Calculated properties

When AlMg2NaSeS3 in Cm ((010) plane strained biaxially by +2%) is calculated with DFT (PBEsol), the calculated smallest direct gap is 2.942 eV.
When Al3Pd4La in R-3m is calculated with hybrid DFT (HSE06), the calculated band gap is 0.00 eV.
When ZnSr4O5 in I4 is calculated with AM05 (remark: doubtful: it includes the strain energy of another functional's geometry), the formation energy is -2.48 eV/atom.
We ran rSCAN on Al2Hg5 in I4/mmm (P = 2.5 GPa) and found that its reflectance at 589 nm is 87.31 %, its refractive index at 589 nm is 1.378, its extinction coefficient at 589 nm is 6.146, its refractive index at 193 nm is 0.290 and its extinction coefficient at 193 nm is 1.458.
When copper germanium selenide in Cc (uniaxially strained by +0.5% along [100]) is calculated with PET-OMat-S (machine-learned potential), the volume is 22.3 Å³/atom. As measured, unstrained Cu2GeSe3 (Cc) has a volume of 21.48 Å³/atom (293 K, diffraction).
When WV2HfO10 in P4 is calculated with hybrid DFT (HSE06), the volume is 13.4 Å³/atom.
We ran DFT (PBEsol) on NiAgAl3 in Cm and found that its volume is 14.9 Å³/atom.
When orthorhombic molybdenum hexafluoride (uniaxially strained by -0.75% along [001]) is calculated with GW (G0W0@r²SCAN), the calculated smallest direct gap is 7.603 eV.